Calculated properties

PBEsol gives Mg6CdZnO8 (P2/m) a volume of 9.9 Å³/atom.
PBE+D3(BJ) gives monoclinic ordered Cd0.25Zn0.75O (No. 8) (under uniaxial strain of -1% in the [100] direction) a hole mass (harmonic mean over directions) of 0.315 m_e.
GFN1-xTB (tight binding) predicts that trigonal PbSi5C6 (No. 157) has a volume of 12.1 Å³/atom.
r2SCANh gives LiNbO3 (P21/c) a calculated smallest direct gap of 4.719 eV. Measurements on LiNbO3 (R3c) find a smallest direct gap of 4.0 eV (single crystal, 298 K, direct transition).
LDA (VWN) gives an isolated sheet of ordered W0.5Mo0.5SSe a mean electron mass of 0.46 m_e.
PBE+U predicts that tetragonal In2NiCa2O6 (No. 139) has a net moment of 0.14 μB/atom.
PBE gives trigonal MnSiSb2 (No. 156) a density of states within about 0.2 eV of the Fermi level of 0.482 states/eV per atom, a mean Fermi velocity of 4.134 10⁵ m/s, a spin polarisation near the Fermi level of -39.49 % and a largest spin moment on one atom of 3.225 μB.
PBE gives tetragonal Pt5CoFe2 (No. 123) (remark: doubtful: it includes the strain energy of another functional's geometry) an energy of formation of -0.16 eV/atom.
r2SCAN predicts that zinc-blende AlP (F-43m) (+1.2% uniaxial strain along [110]) (remark: without LO-TO splitting) has a top optical phonon of 438 cm-1. Experiment gives unstrained AlP (F-43m) a zone-centre TO phonon of 13.2 THz.
HSE06@PBE predicts that orthorhombic AlYO3 (No. 62) has a calculated smallest direct gap of 7.563 eV.
rev-vdW-DF2 predicts that hexagonal GeTe (No. 194) (remark: doubtful) has a density of states within about 0.2 eV of the Fermi level of 0.137 states/eV per atom.
PET-MAD-S 1.6 (machine-learned potential) gives rhombohedral ordered GeSb2Se1.5Te2.5 (No. 160) (remark: doubtful: it includes the strain energy of another functional's geometry) an energy of formation of -0.14 eV/atom.
SevenNet-l3i5 (machine-learned potential) predicts that orthorhombic Ni3IrSi4 (No. 26) has a bulk modulus of 173 GPa.
PET-OMat-S (machine-learned potential) gives orthorhombic ordered In0.5Al0.5As0.25Sb0.75 (No. 44) (remark: without LO-TO splitting) a top optical phonon of 219 cm-1.
PBEsol predicts that orthorhombic Al2InPAs2 (No. 44) has a calculated band gap of 1.21 eV.
PBEsol predicts that orthorhombic Ta2TiSi6 (No. 21) (under uniaxial strain of +1.6% in the [100] direction, other dimensions fixed) has a density of states within about 0.2 eV of the Fermi level of 0.237 states/eV per atom, an energy relative to the unstrained cell of 4.113 meV/atom and a uniaxial stress, positive in tension of 5.879 GPa.
LDA gives orthorhombic Ni3Fe3Mn2 (No. 25) (remark: doubtful: it includes the strain energy of another functional's geometry) an energy of formation of -0.01 eV/atom.
CHGNet 0.3.0 (machine-learned potential) gives monoclinic ordered Zr0.5Ti0.5O2 (No. 11) (at 6 gigapascals) (remark: doubtful: the cell's symmetry or starting geometry may have kept it from a lower structure) a volume of 10.8 Å³/atom.
PBEsol gives pyrochlore Ti2La2O7 (-1% equibiaxial strain in (001)) (remark: without LO-TO splitting) a top optical phonon of 725 cm-1.
SevenNet-0 (machine-learned potential) predicts that tetragonal Hf2TaBa3O9 (No. 123) has a bulk modulus of 161 GPa.
r2SCAN gives tetragonal Ti2PbSrO6 (No. 123) (+0.5% equibiaxial strain in (001)) an energy relative to the unstrained cell of 0.570 meV/atom and a mean in-plane stress, positive in tension of 1.806 GPa.
PBEsol gives orthorhombic Sn3PbSe8 (No. 65) a density of states within about 0.4 eV of the Fermi level of 0.502 states/eV per atom.
r2SCAN predicts that calcite-type AlBO3 has a volume of 7.9 Å³/atom. As measured, it has a volume of 7.91 Å³/atom (diffraction).
PBEsol gives monoclinic In2Sc2YN5 (No. 8) (+2% biaxial strain in (001), no Poisson relaxation) a calculated smallest direct gap of 1.339 eV.
r2SCAN predicts that wurtzite CdSe (No. 186) (under uniaxial strain of +3% in the [0001] direction) has a lowest optical phonon at the zone centre (negative if imaginary) of 32.55 cm⁻¹.
LDA gives orthorhombic Zn2MgS3 (No. 44) a hole mass (harmonic mean over directions) of 0.438 m_e.
LDA gives tetragonal ZrO2 (at 3 gigapascals) (remark: without LO-TO splitting) a top optical phonon of 674 cm-1. Measurements on ZrO2 (tetragonal, P42/nmc) at ambient pressure find a highest zone-centre phonon of 648 cm⁻¹ (powder, Raman spectroscopy).
SevenNet-0+D3(BJ) (machine-learned potential) predicts that tetragonal TaInSr2O6 (No. 123) (remark: without LO-TO splitting) has a top optical phonon of 798 cm-1.
PBE gives cubic AlAgRhRu (No. 216) a volume of 14.8 Å³/atom.
PBEsol+D3 gives orthorhombic SiO2 (No. 20) (-3% equibiaxial strain in (100)) a calculated band gap of 5.80 eV. In experiments on unstrained SiO2 (phase not stated), the band gap is 9.0 eV (indirect).
r2SCAN predicts that orthorhombic Mo2P3F3 (No. 65) (at 3 gigapascals) has a density of states within about 0.2 eV of the Fermi level of 0.380 states/eV per atom.
PBE gives hexagonal Sn5Ba (No. 191) a lowest optical phonon at the zone centre (negative if imaginary) of 17.73 cm⁻¹.